HSE06 hybrid DFT predicts that C9H15NO3 (P21) has a calculated Eg^dir of 5.97 eV and a calculated Eg (with SOC) of 5.93 eV.

HSE06 hybrid DFT gives HgZnSe2 (I-42d) a calculated Eg^dir of 1.00 eV, a calculated Eg (with SOC) of 0.89 eV and a calculated SOC-corrected minimum direct gap of 0.89 eV.

r2SCAN meta-GGA predicts that schuetteite (basic mercuric sulfate) (P31) has a calculated Eg^dir of 1.28 eV and a calculated Eg (with SOC) of 0.98 eV.

r2SCAN meta-GGA predicts that β-zinc phosphate (P21/c) has a calculated Eg^dir of 4.21 eV.

HSE06 hybrid DFT gives RbCdAs (P63/mmc) a calculated Eg^dir of 0.48 eV, a calculated Eg (with SOC) of 0.38 eV and a calculated SOC-corrected minimum direct gap of 0.38 eV.

HSE06 hybrid DFT gives YbCoH3 (Pm-3m) a calculated Eg^dir of 2.69 eV.

HSE06 hybrid DFT gives YFeO4 (I41/amd) a calculated Eg^dir of 2.00 eV.

HSE06 hybrid DFT predicts that K5SnSb3 (P21/c) has a calculated Eg^dir of 1.15 eV, a calculated Eg (with SOC) of 1.04 eV and a calculated SOC-corrected minimum direct gap of 1.04 eV.

GW (G₀W₀@r2SCAN) predicts that NbSbF10 (P-1) has a calculated Eg^dir of 9.75 eV, a QP renormalization factor Z_VBM of 0.79, a quasiparticle weight at the conduction band minimum of 0.83, a calculated Eg (with SOC) of 9.75 eV and a calculated SOC-corrected minimum direct gap of 9.75 eV.

HSE06 hybrid DFT gives Ca2VO3(AsO4) (Cm) a calculated Eg^dir of 5.38 eV and a calculated Eg (with SOC) of 5.28 eV.

HSE06 hybrid DFT gives Mg2(SeO3)F2 (Pnma) a calculated Eg^dir of 6.87 eV and a calculated Eg (with SOC) of 6.80 eV.

HSE06 hybrid DFT gives Rb2PdTe3O12 (R-3m) a calculated Eg^dir of 3.00 eV, a calculated Eg (with SOC) of 2.93 eV and a calculated SOC-corrected minimum direct gap of 3.00 eV.

HSE06 hybrid DFT predicts that Na2AgCuF6 (P21/c) has a calculated Eg^dir of 1.36 eV.

HSE06 hybrid DFT gives Mg2InMoO6 (P1) a calculated Eg^dir of 1.75 eV.

HSE06 hybrid DFT predicts that TlAg2ScF6 (R-3) has a calculated Eg^dir of 5.22 eV, a calculated Eg (with SOC) of 5.02 eV and a calculated SOC-corrected minimum direct gap of 5.02 eV.

GW (G₀W₀@r2SCAN) predicts that calcium pyrovanadate (Ca2V2O7) (C2/m) has a calculated Eg^dir of 5.76 eV, a QP renormalization factor Z_VBM of 0.74 and a quasiparticle weight at the conduction band minimum of 0.75. Measurements on Ca2V2O7 (P-1) find a band gap of 2.67 eV (powder, UV-visible absorption edge).